Calculated properties

Q: What does PBEsol give for Sc2In2GaN5 (R3m)?
A: The average electron effective mass is 0.35 m_0.

Q: What does PBE give for MoW2N3 (Amm2, No. 38) (-1.5% isotropic strain within the (010) plane)?
A: The cell volume per atom is 10.1 Å3/atom.

Q: What does LDA give for ScB7N8 (Cm, No. 8)?
A: The calculated lowest direct band-gap energy E_dir is 0.950 eV.

Task: estimate the PBEsol result for V4SrCs2O12 (P4/mmm, No. 123) (+3% axial strain in the [001] direction).
Answer: calculated band-gap energy 2.55 eV

Q: What does PET-OMat-S (machine-learned potential) give for InAl3La2 (Pmm2, No. 25)?
A: The lowest zone-center optical phonon frequency (negative if imaginary) is 69.30 cm-1.

Q: What does PBE give for NbCrHfN3 (Imm2, No. 44) (under an applied pressure of 16 GPa)?
A: The magnetic moment per atom is 0.35 μB/atom.

Q: What does BLYP give for TiTaSi2 (Cmmm, No. 65)?
A: The formation energy from the elements is -0.16 eV/atom.

Q: What does PBE give for Sn3SeTe2 (P-3m1, No. 164) (-1.2% isotropic strain within the (0001) plane)?
A: The cell volume per atom is 31.2 Å3/atom.

Task: estimate the PBEsol result for Ga2In3ScN6 (Cm, No. 8).
Answer: mean Ga-site bond distance (CN = 4) 1.993 Å

Q: What does LDA give for Ga3In2NAs4 (R3m, No. 160)?
A: The formation energy from the elements is -0.20 eV/atom.

Q: What does SCAN give for rock salt vanadium(III) nitride?
A: The cell volume per atom is 8.7 Å3/atom.
When it is measured, the volume is 8.79 Å³/atom (diffraction).

Task: estimate the PBE result for Y4CoPt6Ga6 (Im-3m).
Answer: formation energy from the elements -0.92 eV/atom

Q: What does GFN1-xTB (tight binding) give for Ga2InAs3 (P3m1, No. 156) ((10-10) in-plane biaxial strain of +1.6%, no out-of-plane cell relaxation)?
A: The lowest zone-center optical phonon frequency (negative if imaginary) is 30.58 cm-1.

Task: estimate the PBEsol result for Ga3As2Sb (I-4m2, No. 119).
Answer: cell volume per atom 24.6 Å3/atom

Task: estimate the rigid-ion Morse (force field) result for SnZn4SiO8 (F-43m, No. 216).
Answer: Voigt–Reuss–Hill shear modulus 51.69 GPa, VRH-averaged elastic modulus E 139.5 GPa, elastic tensor component C11 188.7 GPa, elastic tensor component C12 136.9 GPa, elastic tensor component C44 81.89 GPa and VRH Poisson's ratio 0.349

Q: What does PBEsol give for NbFeCo3Cu3 (P-4m2)?
A: The cell volume per atom is 11.5 Å3/atom.